Compound, Space group, System, Functional, Calculated minimum direct band gap [eV], experimental value
Cd₂SrK₂S₄, C2/m, on the lattice of K2SrZn2S4, HSE06 hybrid DFT, 2.826, -
GaPOS₃, P1, -1.2% uniaxial strain along [001], evGW@r2SCAN, 5.473, -
zirconium(IV) sulfide, R-3m, -, HISS, 2.848, -
lithia, Fm-3m, -3% biaxial strain in the (110) plane, r2SCAN meta-GGA, 6.669, -
MgBaS₂O₈, R-3, +2.4% biaxial strain in the (10-10) plane, HSE06 hybrid DFT, 7.983, -
SnMgPb₂Te₄, P4mm, on the lattice of Pb2CdSnTe4, r2SCAN meta-GGA, 0.549, -
Na2HgSe2, I4/mmm, -1.6% biaxial strain in the (001) plane, GW (G₀W₀@r2SCAN), 3.075, -
Cu2HgSiS4, Pc, -, AM05, 0.681, -
AlGa₂BP₄, R3m, "-2.25% biaxial strain in the (11-20) plane, other dimensions held", DFT (PBEsol), 0.801, -
PbCO2Cl, C2/m, "+2% biaxial strain in the (010) plane, other dimensions held", vdW-DF3-opt2, 3.107, -
ordered Hg₀.₃₇₅Cd₀.₆₂₅S, R3m, -, MS-B86bl, 0.582, -
ordered HgSe₀.₂Te₀.₈, Imm2, on the lattice of Cd5SeTe4, r2SCAN0, 0.404, -
Al4TeSeS2, R3m, at 2 GPa, vdW-DF3-opt2, 1.168, -
zinc telluride, -, +0.75% biaxial strain in the (111) plane, HSE06 hybrid DFT, 2.128, unstrained ZnTe (F-43m): band gap = 2.26 eV (298 K)
scandium niobate, C2/m, on the lattice of AlNbO4, HISS, 6.505, "unstrained ScNbO4 (monoclinic wolframite-type, P2/c): band gap = 4.8 eV (powder, UV-vis diffuse reflectance)"
magnesium fluorosilicate, Fm-3m, -, DD-PBE0, 14.35, -